DFT results

Calculations on rhombohedral Li8WO6 (space group R-3) (-1.5% biaxial strain in the (0001) plane) with MACE-MPA-0 (machine-learned potential) yield an average volume per atom of 9 Å3/atom.

With MACE-MPA-0 (machine-learned potential), we obtain for orthorhombic FeCoPtNi (space group Pmmm) (at 1.5 GPa) an average volume per atom of 13 Å3/atom.

Measurements on unstrained PbF2 (Pnma) find a volume of 16.01 Å³/atom (diffraction). With vdW-DF-cx, we obtain for alpha-lead fluoride (space group Pnma) (+3.6% biaxial strain in the (001) plane) an average volume per atom of 17 Å3/atom.

With PET-OMat-S (machine-learned potential), we obtain for rhombohedral ordered In1.5Ga0.5O3 (space group R3) (-3% biaxial strain in the (0001) plane) an average volume per atom of 12 Å3/atom.

Calculations on hexagonal ZrFeP (space group P-62m) with SevenNet-l3i5 (machine-learned potential) yield an average volume per atom of 14 Å3/atom.

Measurements on BN (F-43m) find a volume of 5.91 Å³/atom (diffraction). With SevenNet-l3i5 (machine-learned potential), we obtain for w-boron nitride an average volume per atom of 6 Å3/atom.

When unstrained ZrOS (P213) is measured, the volume is 15.40 Å³/atom (diffraction). With GGA-PBE, we obtain for tetragonal zirconium oxysulfide (-0.75% biaxial strain in the (001) plane) an average volume per atom of 14 Å3/atom.

With revPBE, we obtain for trigonal NbMo2 (space group P-3m1) an average volume per atom of 17 Å3/atom.

Calculations on monoclinic Ga3PAs2 (space group Cc) with GFN1-xTB (tight binding) yield an average volume per atom of 23 Å3/atom.

Experimentally, unstrained TiO2 (P42/mnm) has a volume of 10.40 Å³/atom (diffraction). With GGA-PBE, we obtain for rutile TiO2 (space group P42/mnm) (+0.75% biaxial strain in the (001) plane) an average volume per atom of 11 Å3/atom.

With MACE-MPA-0 (machine-learned potential), we obtain for hexagonal MnFe (space group P-6m2) an average volume per atom of 10 Å3/atom.

Calculations on Ga2Al2SbAs3 (space group Cm) (+0.75% biaxial strain in the (010) plane) with GGA-PBE yield an average volume per atom of 25 Å3/atom.